First-principles data

Calculations on Pb5Sn2Te7 in Immm (Immm order with 29% unlike pairs) with DFT (r2SCAN) yield a volume of 34.2 Å³/atom.

With BEEF-vdW, we obtain for HgMg3Se8Zn4 in P3m1, trigonal a volume of 26.2 Å³/atom.

Calculations on BeMnS4Zn2 in I-42m, tetragonal with PET-OMat-S (machine-learned potential) yield a volume of 18.9 Å³/atom.

Measurements on F3HgK (Cmmm) find a volume of 17.15 Å³/atom (diffraction). Calculations on F3HgK in Pm-3m, cubic with DFT (LDA) yield a volume of 17.7 Å³/atom.

Calculations on Ge2N4Si in I-42d, tetragonal (+2% uniaxial deformation along [001]) with DFT-PBEsol yield a volume of 10.8 Å³/atom.

Calculations on ordered BaSi0.25Ge0.75 in Cm, monoclinic with DFT (r2SCAN) yield a volume of 32.7 Å³/atom.

With DFT (r2SCAN), we obtain for HfScY2Zn12 in P-6m2, hexagonal a volume of 17.0 Å³/atom.

Calculations on AgIn4Ni2 in R-3m, rhombohedral with HISS yield a volume of 19.8 Å³/atom.